According to EAM (force field), orthorhombic Ag5Ni (Cmmm) (remark: without LO-TO splitting) has a maximum zone-center phonon frequency (no LO-TO splitting) of 187 1/cm.
At the vdW-DF-cx level, MoSi2-type PdZr2 shows a volume per atom of 19.5 Å^3/atom. In experiments on it, the volume is 19.87 Å³/atom (diffraction).